DFT results

formula, symmetry, case, method, remark, highest zone-center phonon frequency [cm⁻¹], observed
magnesium thioaluminate, Fd-3m, -, DFT-PBEsol, without LO-TO splitting, 423, -
CsCl-type LiAg, Pm-3m, -, DFT-PBEsol, without LO-TO splitting, 338, -
TiWC, P3m1, -, DFT-PBEsol, without LO-TO splitting, 689, -
mercuric telluride, P3_221, +1.5% biaxial strain in the (0001) plane, PET-MAD-S 1.6 (machine-learned potential), without LO-TO splitting, 182, "HgTe (zinc blende, F-43m): highest zone-centre phonon 116 cm⁻¹ (film, 1.5 K, resonant Raman scattering)"
MoSeTe, P6_3mc, -1% biaxial strain in the (0001) plane, PBE+D3(BJ), without LO-TO splitting, 324, -
Nb2CP MAX phase, -, -, MACE-MPA-0 (machine-learned potential), without LO-TO splitting, 530, -
Hf5Nb2N7, C2/m, -, PET-OMAD-S (machine-learned potential), without LO-TO splitting, 606, -
NaAgCl2, P4/mmm, -, PET-MAD-S 1.6 (machine-learned potential), without LO-TO splitting, 196, -
Pb3Zr2O7, I4/mmm, -, r2SCAN+rVV10, without LO-TO splitting, 712, -
wurtzite aluminum nitride, -, -, DFT-PBEsol, without LO-TO splitting, 715, "AlN (F-43m): highest zone-centre phonon 646 cm⁻¹ (film, infrared spectroscopic ellipsometry)"
PbSnO3, P4mm, -, rev-vdW-DF2, doubtful; without LO-TO splitting, 635, -
Ca3Mn2O8, R-3m, -, PET-OMat-S (machine-learned potential), without LO-TO splitting, 871, -
ReRu2Si, Fm-3m, -, DFT-PBEsol, without LO-TO splitting, 227, -
CuPt-ordered InGaP2, -, -, GFN1-xTB (tight binding), without LO-TO splitting, 344, "InGaP2 (alloy, F-43m): highest zone-centre phonon 372 cm⁻¹ (infrared transmission)"
PbGeO2Te, I4mm, -, MACE-MPA-0 (machine-learned potential), without LO-TO splitting, 473, -
PbVCSn, Pmm2, -, PET-MAD-S 1.6 (machine-learned potential), without LO-TO splitting, 668, -
BTaC2, P6_3mc, -, DFT-PBEsol, without LO-TO splitting, 857, -
HfSc3, P-6m2, -, PET-OMAD-S (machine-learned potential), without LO-TO splitting, 174, -
SnHfS4, P-3m1, -, PBE+D3(BJ), without LO-TO splitting, 356, -
MgCdHf2O6, Pmn2_1, -, PET-OMAD-S (machine-learned potential), without LO-TO splitting, 756, -
cadmium zirconate, R3c, -, DFT-r2SCAN, without LO-TO splitting, 750, -
LuMnCo, Imma, -, SevenNet-0 (machine-learned potential), not the ground state; without LO-TO splitting, 210, -
hcp zinc, P6_3/mmc, +1% uniaxial strain along [0001], DFT-PBE, without LO-TO splitting, 126, "unstrained Zn (hcp, P63/mmc): highest zone-centre phonon 4.57 THz (80 K, Γ3+ mode)"
IrCo7, Fmmm, -, PET-OMat-S (machine-learned potential), without LO-TO splitting, 244, -
BaAlGeH, P3m1, on the lattice of SrAlGeH, PET-MAD-S 1.6 (machine-learned potential), without LO-TO splitting, 1371, "unstrained BaAlGeH (P3m1): highest zone-centre phonon 1250 cm⁻¹ (powder, infrared and inelastic neutron scattering)"
1T-tantalum(IV) sulfide, -, -, DFT (LDA), without LO-TO splitting, 382, "TaS2 (2H, P63/mmc): highest zone-centre phonon 404 cm⁻¹ (single crystal, 300 K, Raman spectroscopy)"
Hg5Se2Te3, Cm, -, Stillinger-Weber (force field), without LO-TO splitting, 206, -
CoAl3, Pm-3m, +3% uniaxial strain along [111], AM05, without LO-TO splitting, 431, -
half-Heusler YNiBi, -, -3% biaxial strain in the (001) plane, PET-OMAD-S (machine-learned potential), without LO-TO splitting, 206, -
AgInS2, R-3m, on the lattice of AgBiS2, PBE+D3(BJ), without LO-TO splitting, 219, -
CdZnSSe, P3m1, -0.8% uniaxial strain along [0001], DFT (LDA), without LO-TO splitting, 287, -
Tl2LiFeF6, P-3m1, -, PBE+U, without LO-TO splitting, 577, -